With r2SCAN, we obtain for a neutral vacant Si site (Vac_Si) in K2Mg2Si2O7 (P-31m) (39-atom cell) a net μ_spin per cell of 4 μ_B and a maximum site-projected spin moment of 0.899 μ_B.
Calculations on the (001) surface of Rh5NiIn6 (P2/m) (13.7 Å film) with optB88-vdW (remark: doubtful: the k-mesh, or the interpolation on it, may be too coarse) yield an E_vac − EF of 4.5 eV.
With HSE12s, we obtain for Fe on the Al site (Fe_Al) (site 3 of 3) in Co5NiAl6 (P2/m) (1 in 18) a density of states within about 0.4 eV of the Fermi energy of 0.265 states/eV per atom, a spin polarisation in the vicinity of the Fermi level of -26.89 %, a net μ_spin per cell of 23.56 μ_B and a maximum site-projected spin moment of 3.446 μ_B.
Calculations on Cs2AgCoI2Cl4 (C2/m) with rSCAN (remark: doubtful: it includes the strain energy of another functional's geometry) yield a formation energy per atom of -1.2 eV per atom.
Calculations on the (110) surface of Fe5PtPd3Ni (P4mm) (5.6 Å film) with r2SCAN yield a net spin moment of 1.8 Bohr magnetons per atom.
Calculations on the ordered Mg0.4Cd0.6S0.2Te0.8 (010) surface (Cm) (9.0 Å film) with WC (remark: doubtful: it includes the strain energy of another functional's geometry) yield an E_surf of 0.4 J m-2.
With PBEsol+DMFT, we obtain for CoPtSe4 (C2/m) a theoretical energy band gap of 0.0 eV.
Calculations on a neutral Sc-on-Zn antisite defect (Sc_Zn) in Sc2HfZn6 (P6/mmm) (27-atom cell) with PBEsol yield a density of states within about 0.4 eV of the Fermi energy of 0.635 states/eV per atom.
Measurements on Si3N4 (amorphous) find an electron mass of 0.5 m_e (film, approximate value). Calculations on beta-Si3N4 with r2SCAN yield a me* of 0.49 m_e.
With r2SCAN, we obtain for IrRh5Co8 (C2) a density of states within about 0.4 eV of the Fermi energy of 1.009 states/eV per atom, a spin polarisation in the vicinity of the Fermi level of -38.21 % and a maximum site-projected spin moment of 2.169 μ_B.
Calculations on the (110) surface of NbNiSn (F-43m) (8.4 Å film) with PBEsol yield an E_vac − EF of 4.8 eV.
With HSE06, we obtain for Ca2Ti2S5O (Fmm2) (remark: doubtful: the cell and its end members may not have kept one structure) a mixing enthalpy with respect to I4/mcm CaTiO3 and I4/mcm CaTiS3 of 53.71 meV atom⁻¹.
With HSEsol, we obtain for the (10-10) surface of LuRe2 (P63/mmc) (9.2 Å film) a theoretical energy band gap of 0.0 eV.
Calculations on the La2IrAg (11-20) surface (R-3m) (8.4 Å film) with PBEsol yield an E_surf of 1.0 J m-2.
With HSE06, we obtain for Pb on the Cu site (Pb_Cu) in ordered CuIn0.5Al0.5S2 (I-42m) (1 in 8) a theoretical maximum bandgap in the neighbourhood of the Fermi energy of 1.290 eV and a theoretical HOMO-LUMO gap of 0.000 eV.
Calculations on ZrAgAl (I4mm) with r2SCAN yield a density of states within about 0.2 eV of the Fermi energy of 0.432 states/eV per atom and an average Fermi velocity of 4.903 10⁵ m/s.
Calculations on Y6Ga2Al (P-62m) with r2SCAN+SOC yield a density of states within about 0.4 eV of the Fermi energy of 1.135 states/eV per atom.
With PBEsol, we obtain for a neutral Ir vacancy in Zr3IrN (Cmcm) (30-atom cell, from the pure elements) an energy of formation of 2.9 eV.
With HSE06, we obtain for a neutral vacant vanadium site (Va_V) (site 9 of 9) in V9S8 (P1) (34-atom cell) (remark: doubtful: the average over energy may be far from the value at the Fermi level itself, and can even change the other way) a density of states within about 0.4 eV of the Fermi energy of 0.373 states/eV per atom.
Calculations on the ordered GaP0.4As0.2Sb0.4 (010) surface (Imm2) (8.1 Å film) with SG4 yield a theoretical smallest direct gap of 0.530 eV.
With r2SCAN, we obtain for the (001) surface of PrAsO4 (I41/a) (5.7 Å film) (remark: doubtful: the cell isn't fully relaxed) a maximum site-projected spin moment of 1.847 μ_B.
With r2SCANh, we obtain for La on the Ba site (La_Ba) in CsLi2BaBr5 (P4/mmm) (1 in 4) a theoretical maximum bandgap in the neighbourhood of the Fermi energy of 4.318 eV, a net μ_spin per cell of 1 μ_B and a maximum site-projected spin moment of 0.406 μ_B.
Calculations on the Pt6Ni2Al (100) surface (C2/m) (8.1 Å film) with N12 (remark: doubtful: it includes the strain energy of another functional's geometry) yield an E_surf of 2.2 J m-2.
When SrY2O4 (Pnma) is measured, the band gap is 6.1 eV (vacuum-ultraviolet reflectance). Calculations on SrY2O4 (I41/amd) with HSE06 yield a theoretical maximum bandgap in the neighbourhood of the Fermi energy of 5.283 eV and a theoretical HOMO-LUMO gap of 5.283 eV.
Calculations on Bi on the Sn site (Bi_Sn) in Rb2Sn2O3 (R-3m) (12.5% Bi) with TPSS (remark: doubtful) yield a net μ_spin per cell of 0.410 μ_B and a maximum site-projected spin moment of 0.107 μ_B.
With MACE-MPA-0 (machine-learned potential), we obtain for a neutral vacant H site (Vac_H) in BaAlSnH (P3m1) (36-atom cell, from the pure elements) an energy of formation of 0.7 eV.
With r2SCAN+D4, we obtain for O on the H site (O_H) (site 1 of 3) in FrRb4H5 (Immm) (1 in 15) a theoretical maximum bandgap in the neighbourhood of the Fermi energy of 2.506 eV and a theoretical HOMO-LUMO gap of 0.588 eV.
With r2SCAN, we obtain for the (110) surface of Y2ZrAs3 (I4/mmm) (8.4 Å film) a density of states within about 0.2 eV of the Fermi energy of 0.270 states/eV per atom.
Calculations on the (100) surface of CaAuZn3 (I4mm) (8.1 Å film) with HSE06 yield an E_vac − EF of 3.5 eV.
With HSE06, we obtain for a neutral Ti-on-Ni antisite defect (Ti_Ni) in Hf2TiNi4Ge4 (Immm) (33-atom cell, from the pure elements) (remark: doubtful: it includes the strain energy of another functional's geometry) an energy of formation of 1.8 eV.
With vdW-DF-cx, we obtain for CsLaSnF6 (P321) (remark: doubtful) a directionally averaged hole effective mass (harmonic mean) of 2.977 m_e.
Calculations on ordered Ga0.2Al0.8P0.2As0.8 (Imm2) with PBEsol yield a theoretical smallest direct gap of 1.411 eV.